scheelite-type LiYbF4: theory against experiment

### Volume
| source | value | notes |
|---|---|---|
| r2SCAN+rVV10 | 11.36 Å³/atom | calculated |
| r²SCAN | 11.51 Å³/atom | calculated |
| experiment | 11.63 Å³/atom | diffraction |

### Density
| source | value | notes |
|---|---|---|
| r²SCAN | 6.15 g/cm³ | calculated |
| r2SCAN+rVV10 | 6.24 g/cm³ | calculated |
| experiment | 6.08 g/cm³ | scheelite, single crystal, X-ray diffraction |